First-principles data

| crystal | symmetry | case | experiment | theory | remark | result |
|---|---|---|---|---|---|---|
| GeO₈Sn₂Zn₂ | C2/m | - | - | MACE-MPA-0 (machine-learned potential) | - | volume 13.6 A^3/atom |
| O₅TiW(100) surface | Pmn2₁ | 9.4 Å thick layer | - | PBE | - | E_vac − E_CBM 5.29 eV |
| N₂WZr | P-6m2 | neutral vacancy on the N sublattice (next to 3 W and 2 Zr), 32-atom supercell, referenced to the pure elements | - | r²SCAN | doubtful: it includes the strain energy of another functional's geometry | energy of formation 1.41 eV |
| Ti3MoN2 | Imm2 | (010) surface, 8.3 Å film | - | MACE-MPA-0 (machine-learned potential) | - | surface formation energy 1.94 J m-2 |
| Ge₂NiPd(010) surface | P2₁/m | 7.0 Å thick layer | - | PBE | - | surface formation energy 1.22 J m-2 |
| AgCuGa₂Se₄ | I-4 | - | - | CHGNet 0.3.0 (machine-learned potential) | - | highest Γ-point phonon frequency of the simulation cell 175.3 1/cm; mixing energy relative to AgGaSe₂ and CuGaSe₂ in the I-42d structure 0.853 meV per atom |
| Ru | Fm-3m | - | Ru (P63/mmc): volume 13.55 Å³/atom (diffraction) | PBE | - | volume 13.8 A^3/atom |
| FeB-type TiSi | Pnma | (001) surface, 7.4 Å film | - | PBEsol | - | E_vac − EF 4.24 eV |